Computed values

| compound | symmetry | experiment | functional | remark | result |
|---|---|---|---|---|---|
| molybdenum tungsten boride (Mo2WB6) | R-3m | - | DFT (r2SCAN) | - | average DOS within approximately ±0.4 eV of the Fermi level 0.375 states/eV per atom |
| InYAl intermetallic | P6_3/mmc | - | OFR2 | - | V/N 22 Å3/atom |
| BaBeAsH | P3m1 | - | PBEsol on HSE06 bands with spin–orbit coupling | doubtful | isotropically averaged hole mobility (T = 300 K) 64.10 cm²/(V s); in-plane (ab) hole mobility at 300 K 83.03 cm²/(V s) |
| TiCu2Al intermetallic | P4/mmm | TiCu2Al (Fm-3m): volume 13.66 Å³/atom (diffraction) | DFT (r2SCAN) | - | V/N 14 Å3/atom |